Computed values

- Ni$_2$ZnGe in Fm$\bar{3}$m: DFT (PBEsol) elastic constant C44 83.63 GPa, Poisson's ratio (Hill average) 0.393
- NiCuAl in Cm, +2.4% uniaxial strain along [001], other dimensions held: MACE-MPA-0 (machine-learned potential) energy relative to the unstrained cell 4.707 meV/atom, uniaxial stress, positive in tension 4.906 GPa
- ScCu2InO4 in C2/m: PBE+U calculated band gap 1.53 eV
- RuIr in P-6m2, -1% biaxial strain in the (0001) plane: RPBE density of states within about 0.2 eV of the Fermi level 0.871 states/eV per atom, mean Fermi velocity 5.668 10⁵ m/s
- cadmium sulfide in P6$_3$/mmc, +2% strain along [11$\bar{2}$0], no Poisson relaxation: MACE-MPA-0+D3(BJ) (machine-learned potential) energy relative to the unstrained cell 2.774 meV/atom, uniaxial stress, positive in tension 2.137 GPa
- WNb$_2$CN$_2$ in C2: WC (remark: doubtful: it includes the strain energy of another functional's geometry) formation energy -0.88 eV/atom
- zinc-blende SiSn: HSEsol calculated smallest direct gap 1.284 eV
- alpha-molybdenum disilicide, under an applied pressure of 3 GPa: PET-OMAD-S (machine-learned potential) lowest optical phonon at the zone centre (negative if imaginary) 282.5 cm⁻¹
- zinc chromite in I4$_1$/amd: DFT (PBEsol) formation energy -1.89 eV/atom; vs lab value: ZnCr2O4 (Fd-3m): formation enthalpy = -1550 kJ/mol (298 K, thermochemical tables)
- ZrSiC$_2$ in P3m1: SevenNet-0 (machine-learned potential) (remark: without LO-TO splitting) highest zone-center phonon frequency 816 cm-1
- Mg$_3$Sb in Pm$\bar{3}$m: r2SCAN meta-GGA lattice constant a 4.471 Å, density 3.616 g/cm³, mean distance to the nearest neighbour 3.162 Å
- CsRbSiBrI$_5$ in Imm2, biaxially strained by +2.4% in the (001) plane, cell otherwise fixed: DFT (PBEsol) mean electron effective mass 0.29 m_e
- TiCoNi$_2$Al$_2$ in Amm2: DFT (PBEsol) volume 12.2 Å³/atom
- V3Fe2PbO8 in Ama2: r2SCAN meta-GGA net magnetic moment 0.07 μB/atom
- CdH$_2$O$_2$, 2D sheet: DFT (PBE) height between the outermost atoms 4.142 Å, lattice constant a 3.581 Å, mean distance from the Cd site to its 6 nearest neighbours 2.342 Å
- 2H-tungsten diselenide, (0001) in-plane biaxial strain of +1.6%: PBE+D3(BJ) lattice constant a 3.333 Å, lattice constant c 12.71 Å, density 9.280 g/cm³, mean distance to the nearest neighbour 2.546 Å, shortest distance from W to its first shell of neighbours 2.546 Å, longest distance from W to its first shell of neighbours 2.546 Å; vs lab value: unstrained WSe2 (2H, P63/mmc): a = 3.286 Å; unstrained WSe2 (hexagonal, P63/mmc): density = 9.2 g/cm³ (298 K)
- Fe4PbSi3 in R3, on the lattice of Fe4GeSi3: DFT (PBE) calculated band gap 0.00 eV
- AlN in P63/mmc: HSEsol calculated band gap 6.17 eV; vs lab value: AlN (wurtzite, P63mc): band gap = 6.2 eV (300 K, direct)
- RuVO4 in Cmmm: DFT (PBE) density 5.838 g/cm³, mean distance to the nearest neighbour 1.923 Å, lattice constant a 6.580 Å, lattice constant b 6.673 Å, lattice constant c 2.799 Å, mean distance from the Ru site to its 6 nearest neighbours 1.996 Å
- InAl$_2$PAs$_2$ in Imm2: DFT (PBE) formation energy -0.43 eV/atom
- CaZnMnO$_4$ in I4mm: DFT (PBEsol) volume 10.7 Å³/atom
- LiMoN2 in R3m, +2% biaxial strain in the (10-10) plane: r2SCAN meta-GGA density of states within about 0.2 eV of the Fermi level 0.616 states/eV per atom, mean Fermi velocity 2.934 10⁵ m/s
- Hf$_2$TiO$_6$ in Immm: DFT (PBE) volume 10.5 Å³/atom
- ZrHfO$_4$ in I$\bar{4}$m2, biaxially strained by +3% in the (001) plane, cell otherwise fixed: DFT (PBEsol) energy relative to the unstrained cell 32.59 meV/atom, mean in-plane stress, positive in tension 11.86 GPa